First-principles data

## SnGe₂Si₃N₈ in Pm
PET-OMat-S (machine-learned potential) results
atomic volume: 12.2 Å³/atom

## BiSb₅Te₉, 2D sheet
HSE06@PBE results
electron affinity (EA): 4.20 eV

## Au₅Ag₂ in R3̄m, (0001) in-plane biaxial strain of -0.75%
PBE results
lattice strain perpendicular to the (0001) planes: 0.797 %

## Mg₃S₂Se in Immm
PBEsol results
remark: doubtful
harmonic average of the effective mass of holes over crystal directions: 0.691 m0

## WTaS₃Se in P3m1
PBE results
electronic DOS in a window of about ±0.2 eV centered on the Fermi energy: 0.408 states/eV per atom

## orthorhombic BaPbO₃, initial structure: Imma
PBEsol results
atomic volume: 15.8 Å³/atom
measured: volume 15.44 Å³/atom (diffraction)

## θ-Al2Cu in I4/mcm, at 6 GPa
PBEsol results
(ρλ)_c: 6.695 10⁻¹⁶ Ω m²

## HfTi₃O₈ in P2/m, (001)-plane biaxial strain: +2.4%, cell clamped out of plane
PET-MAD-S 1.6 (machine-learned potential) results
E(ε) − E(0): 19.87 meV atom⁻¹
avg. in-plane stress (+ = tension): 11.69 GPa

## Sr₂CP₂Cl₂ in C2/m, (001) in-plane biaxial strain of -1%
PET-OMat-S+D3(BJ) (machine-learned potential) results
atomic volume: 26.3 Å³/atom

## GaAl₃P₂As₂ in Pm, (001) in-plane biaxial strain of +2%
PBE results
calculated lowest direct band-gap energy E_dir: 1.427 eV

## HfCrTiN₃ in P3m1
PBE results
remark: not the ground state; doubtful: it includes the strain energy of another functional's geometry
E_f: -1.46 eV atom⁻¹

## PdTeSe in P3m1, (0001) in-plane biaxial strain of -1.5%
rSCAN results
remark: doubtful
average Fermi velocity: 6.113 10⁵ m/s